Calculated properties

Crystal  Symmetry  Case  Method  Average volume per atom [A^3/atom]  expt.
CsCl-type MnZn  -  -1.2% biaxial strain in the (001) plane  PET-OMat-S (machine-learned potential)  13.6  unstrained MnZn (Pm-3m): volume 14.47 Å³/atom (diffraction)
orthorhombic WTe3O12  Pmm2  -  rVV10  12.4  -
Ga2TeSe  R3m  -2.4% biaxial strain in the (0001) plane  rev-vdW-DF2  27.0  -
rhombohedral MgIrP2  R3m  at 3 GPa  GGA-PBE  20.3  -